Computed values

Calculations on BaFSbSr (space group P4/nmm) with LDA (remark: doubtful: it includes the strain energy of another functional's geometry) yield a formation energy from the elements of -2.08 eV per atom.
With LDA, we obtain for CsRbS (space group P4_2/mmc) a formation energy from the elements of -1.15 eV per atom.
Calculations on MgRuSc (space group P-62m) with PBEsol yield a formation energy from the elements of -0.17 eV per atom.
With MS-B86bl, we obtain for CoSc2 (space group I4/mcm) a formation energy from the elements of -0.20 eV per atom. Experiment gives it a formation enthalpy of -80.2 kJ/mol (give or take 0.02, by direct synthesis calorimetry).
With N12, we obtain for HgPbS2Sn4Te4 (space group Cm) a formation energy from the elements of -0.24 eV per atom.
Calculations on AlN3W (space group P2_1/m) with HSE06 (remark: doubtful: it includes the strain energy of another functional's geometry) yield a formation energy from the elements of -0.52 eV per atom.
With r2SCAN+rVV10, we obtain for Lu2O7Si2 (space group Fd-3m) a formation energy from the elements of -3.45 eV per atom.
With PBEsol, we obtain for Sc3Ga2Al2N7 (space group R-3m) a formation energy from the elements of -1.27 eV per atom.